DFT results

Compound; Symmetry; Case; Functional; Remark; Result; experiment
WC-type tantalum monocarbide; P-6m2, no. 187; (11-20) face, film thickness 9.1 Å; PBEsol; -; "mean distance to the nearest neighbour 2.160 Å; distance between the film's outermost nuclei 7.325 Å; shortest distance between two atoms 2.032 Å"; -
orthorhombic ordered W0.25Mo0.75; Cmmm, no. 65; -; WC; doubtful: it includes the strain energy of another functional's geometry; formation energy 0.0 eV per atom; -
tetragonal C3Nb2W2; I4/mmm, no. 139; -; PBEsol; -; density of states within about 0.4 eV of the Fermi level 0.486 states/eV per atom; -
tetragonal niobium monocarbide (NbC); I4/mmm, no. 139; P_C defect, +1.6% (001) epitaxial strain, dopant fraction 1/16; vdW-DF-C09; doubtful: it includes the strain energy of another functional's geometry; substitution energy 1.1 eV; -
orthorhombic GeNiPtSi; Pmn21, no. 31; -; SevenNet-0 (machine-learned potential); without LO-TO splitting; highest zone-center phonon 373 cm⁻¹; -
trigonal AlAs2In2Sb; P3m1, no. 156; (11-20) face, film thickness 8.7 Å; PBE; -; "mean distance to the nearest neighbour 2.601 Å; distance between the film's outermost nuclei 7.799 Å; shortest distance between two atoms 2.453 Å"; -
orthorhombic silicon dioxide (SiO2); C2221, no. 20; -; PBE0@PBE; -; calculated smallest direct gap 8.294 eV; SiO2 (P42/mnm): optical gap = 8.75 eV (single crystal, 290 K, optical absorption threshold)
alpha-tin(II) sulfide; -; neutral H_i defect, supercell of 32 atoms, under sulfur-rich conditions; PET-OMat-S (machine-learned potential); doubtful: it includes the strain energy of another functional's geometry; formation energy 0.8 eV; -
rhombohedral LaLu3O14Zr4; R-3m, no. 166; -; SevenNet-l3i5 (machine-learned potential); -; formation energy -3.4 eV per atom; -
monoclinic HfNbO4; P21/c, no. 14; -; PBE; -; volume 12 Å³ per atom; -
orthorhombic Na9PSb2; Immm, no. 71; -; PET-MAD-S 1.6 (machine-learned potential); -; volume 24 Å³ per atom; -
VPt3; Pm-3m; (111) surface, 6.8 Å film; r2SCAN; doubtful; work function 5.1 eV; -
2H-CuAlO2; P63/mmc; (11-20) surface, 7.2 Å film; PBE; -; surface energy 1.3 J/m²; -
orthorhombic Mg2O3Zn; Immm, no. 71; neutral V_O defect (site 2 of 2), 30-atom supercell under +1.5% (001) biaxial strain ({110} of the parent cubic lattice); HSE06; -; "calculated widest gap near the Fermi level 3.547 eV; calculated gap between filled and empty levels 3.547 eV"; -
trigonal As3GaIn2; P3m1, no. 156; (11-20) face, film thickness 6.4 Å; MACE-MPA-0 (machine-learned potential); -; surface energy 0.5 J/m²; -
tetragonal hafnium disulphide (HfS2); I-42d, no. 122; -; r2SCAN; -; "calculated widest gap near the Fermi level 2.640 eV; calculated gap between filled and empty levels 2.640 eV"; HfS2 (1T layered, P-3m1): band gap = 2.0 eV